Crystal & Symmetry & System & Theory & Remark & Result & observed \\
\hline
BaSrZr$_2$O$_6$ & Pmm2, No. 25 & +3% strain along the [001] axis, no transverse cell relaxation & LDA & doubtful & harmonic mean of the directional hole effective masses 2.463 mₑ & - \\
anatase HfO2 & I41/amd & - & revPBE & - & atomic volume 14.6 Å^3/atom & HfO2 (P21/c): volume = 11.53 Å³/atom (diffraction) \\
TaSbO$_5$ & Amm2, No. 38 & - & PW91 & - & harmonic mean of the directional hole effective masses 2.001 mₑ & - \\
Mn$_6$SnBi & P$\bar{6}$m2, No. 187 & - & PBE & - & atomic volume 14.4 Å^3/atom & - \\
MgTe (magnesium telluride) & P6$_3$mc, No. 186 & at 4.5 gigapascals & r2SCAN & - & harmonic mean of the directional hole effective masses 0.512 mₑ & - \\
CaSbCl & Fmmm & - & PBE & - & atomic volume 28.0 Å^3/atom & - \\
LaSiGeTaO$_8$ & I$\bar{4}$m2, No. 119 & - & AM05 & doubtful & harmonic mean of the directional hole effective masses 0.999 mₑ & - \\
Pb$_2$TiSnO$_6$ & P4/mmm, No. 123 & - & PBE & - & cell parameter a 4.060 Å; cell parameter along the c axis 8.061 Å; density 8.459 g cm⁻³; average distance from each atom to its closest neighbor 2.156 Å; minimum distance from Pb to its nearest neighbors 2.802 Å; longest Pb–X distance (X = first-shell neighbor) 2.921 Å & - \\
ordered Ge$_{0.5}$Si$_{2.5}$N$_4$ & Pm, No. 6 & +3.38% [001]/[010] shear strain & PBEsol & - & m$_e$* 0.50 mₑ & - \\
SnSSe & P$\bar{3}$m1, No. 164 & - & r²SCAN+D3(BJ) & doubtful & cell parameter along the c axis 12.16 Å & c = 6.05 Å (CdI2 type (C6)) \\
ThCr2Si2-type BaPd$_2$As$_2$ & I4/mmm, No. 139 & - & vdW-DF & - & computed electronic band gap 0.00 eV & band gap = 0 eV (a metal, no gap) \\
Sc$_2$O$_3$ (scandium oxide) & R$\bar{3}$, No. 148 & at 4 gigapascals & AM05 & - & atomic volume 11.9 Å^3/atom & Sc2O3 (Ia-3) at ambient pressure: volume = 11.89 Å³/atom (296 K, diffraction) \\
WMoSTe$_3$ & P3m1, No. 156 & +3.6% [11$\bar{2}$0]/[0001] shear strain & rVV10 & - & computed electronic band gap 0.33 eV & - \\
Sr3W2O9 & R-3c & - & LDA & - & enthalpy of formation -2.98 eV/atom & - \\
ZrMoS$_4$ & - & atomically thin sheet, in-plane strain: +1.2%, biaxial & GFN1-xTB (tight binding) & - & computed electronic band gap 0.25 eV & - \\
CaZnO$_2$ & I4$_1$/amd, No. 141 & - & LAK & - & computed electronic band gap 3.09 eV & - \\
hcp silver & P6$_3$/mmc, No. 194 & (0001) biaxial strain, ε = +0.75% & SCC-DFTB (tight binding) & - & electronic DOS in a window of about ±0.2 eV centered on the Fermi energy 0.354 states/eV per atom; ⟨v$_F$⟩ 11.15 10⁵ m/s; E$_{strained}$ − E$_{unstrained}$ 0.856 meV per atom; average in-plane normal stress (+ tensile, − compressive) 0.971 GPa & - \\
CsBaBr$_3$ & Pnma, No. 62 & - & PBEsol & - & computed direct band gap 4.364 eV & - \\
CrO3 & Ama2 & -1.2% biaxial strain in the (001) plane & r²SCAN+rVV10 & - & computed electronic band gap 2.22 eV & unstrained CrO3 (Ama2): optical gap = 2.0 eV \\
PdCuAl$_2$ & P$\bar{3}$m1, No. 164 & - & EAM (force field) & - & minimum optical phonon frequency ω$_{min}$ at the Γ point (imaginary modes negative) 112.3 cm⁻¹ & - \\
HfNb$_3$Al$_2$C$_2$ & P3m1, No. 156 & - & r2SCAN & - & cell parameter a 3.133 Å; cell parameter along the c axis 14.07 Å; density 7.432 g cm⁻³; average distance from each atom to its closest neighbor 2.366 Å & - \\
WZ aluminum arsenide & - & +0.75% uniaxial strain parallel to [1$\bar{1}$00] & PBE & without LO-TO splitting & top zone-centre optical mode 349 cm⁻¹ & unstrained AlAs (zinc blende, F-43m): highest zone-centre phonon = 363 cm⁻¹ (Raman) \\
cubic perovskite cesium magnesium fluoride & - & (001) biaxial strain, ε = +1.6% & PET-MAD-S 1.6 (machine-learned potential) & - & atomic volume 15.0 Å^3/atom & - \\
ZrSiS (zirconium silicon sulfide) & P4/nmm, No. 129 & (001) biaxial strain, ε = +1% & MACE-MPA-0 (machine-learned potential) & - & atomic volume 17.1 Å^3/atom & unstrained ZrSiS (P4/nmm): volume = 16.95 Å³/atom (diffraction) \\